Simulation summary

Within DD-RSH-CAM, tetragonal Rb₂ZnGeSe₄ (I4̄2m) (under biaxial strain of -1% in the (100) plane) is found to have a calculated smallest valence-to-conduction band gap at the same k-point of 3.731 eV. Within MS2, cubic NbCoSi (F4̄3m) is found to have a calculated smallest valence-to-conduction band gap at the same k-point of 1.395 eV. TiPtSi (F-43m) (at 4 GPa) was studied in LDA, where its calculated smallest valence-to-conduction band gap at the same k-point equals 1.683 eV. Within HSE06, In4GaP2As3 (R3m) is found to have a calculated smallest valence-to-conduction band gap at the same k-point of 0.632 eV and a directionally averaged hole effective mass (harmonic mean) of 0.112 m0. Within r2SCAN, monoclinic ScIn₂SbTe₆ (Pm) is found to have a calculated smallest valence-to-conduction band gap at the same k-point of 1.177 eV. bct Si (I4/mmm) (at 2 GPa) was studied in HSE06, where its calculated smallest valence-to-conduction band gap at the same k-point equals 0.922 eV. When Si (phase not stated) at ambient pressure is measured, the smallest direct gap is 3.4 eV (4.2 K, at the Γ point). Within r2SCAN, tetragonal Na₂GeMoN₄ (I4̄) (-1.6% axial strain in the [001] direction) is found to have a calculated smallest valence-to-conduction band gap at the same k-point of 2.320 eV. Within HISS+SOC, orthorhombic CaPb₂F₆ (Immm) (lattice fixed to that of SrPb₂F₆) is found to have a calculated smallest valence-to-conduction band gap at the same k-point of 6.417 eV. trigonal SrSn₂Se₃ (P3̄m1) (lattice fixed to that of CaSn₂Se₃) was studied in TASK, where its calculated smallest valence-to-conduction band gap at the same k-point equals 0.937 eV. Within LC-ωPBE, cubic Sc₃AlN₄ (Pm3̄m) (at 4 GPa) is found to have a calculated smallest valence-to-conduction band gap at the same k-point of 6.292 eV. monoclinic RbAsS₂ (Cc) (under biaxial strain of +2% in the (010) plane) was studied in HSE06, where its calculated smallest valence-to-conduction band gap at the same k-point equals 2.852 eV. monoclinic hafnium(IV) oxide (C2/m) (lattice fixed to that of TiO₂) was studied in MS-PBEl, where its calculated smallest valence-to-conduction band gap at the same k-point equals 5.209 eV. In the lab, unstrained HfO2 (phase not stated) shows a smallest direct gap of 5.9 eV. Within HSE06+D3(BJ), monoclinic C₄O₆ (P2₁/c) (at 8 GPa) is found to have a calculated smallest valence-to-conduction band gap at the same k-point of 5.219 eV. Within LDA, orthorhombic Na₂PbCl₄ (Cmmm) is found to have a calculated smallest valence-to-conduction band gap at the same k-point of 3.596 eV. In5AsSb4 (I-4) was studied in HSE12, where its calculated smallest valence-to-conduction band gap at the same k-point equals 0.452 eV. rhombohedral InAl₄P₅ (R3m) was studied in DD-PBE0, where its calculated smallest valence-to-conduction band gap at the same k-point equals 2.791 eV. triclinic CaPb₃Ga₄O₁₀ (P1) was studied in r2SCAN, where its calculated smallest valence-to-conduction band gap at the same k-point equals 2.029 eV. Within DD-r²SCANH, orthorhombic Mg₃ZnSe₄ (Amm2) (under biaxial strain of +1% in the (010) plane) is found to have a calculated smallest valence-to-conduction band gap at the same k-point of 3.920 eV. Within revPBE0, tetragonal Li₂MgCdP₂ (P4̄m2) is found to have a calculated smallest valence-to-conduction band gap at the same k-point of 3.004 eV. rhombohedral PbB₂SnO₆ (R3̄) was studied in HSE06, where its calculated smallest valence-to-conduction band gap at the same k-point equals 5.526 eV. YHOSe (P21/m) (-4.5% biaxial strain in the (001) plane) was studied in HSE06, where its calculated smallest valence-to-conduction band gap at the same k-point equals 3.349 eV, its strain energy per atom equals 30.18 meV atom⁻¹ and its average in-plane normal stress (+ tensile, − compressive) equals -6.577 GPa. Within GW (G0W0 from PBE), β-cristobalite silicon(IV) oxide (I4̄2d) (under biaxial strain of +4.5% in the (110) plane) is found to have a calculated smallest valence-to-conduction band gap at the same k-point of 8.503 eV. In the lab, unstrained SiO2 (P42/mnm) shows an optical gap of 8.75 eV (single crystal, 290 K, optical absorption threshold). Within r²SCAN0+SOC, monoclinic La₂AlInO₆ (P2₁/c) is found to have a calculated smallest valence-to-conduction band gap at the same k-point of 7.192 eV. Within EV93, trigonal GaAl₂P₃ (P3m1) (at 1.5 GPa) is found to have a calculated smallest valence-to-conduction band gap at the same k-point of 2.634 eV.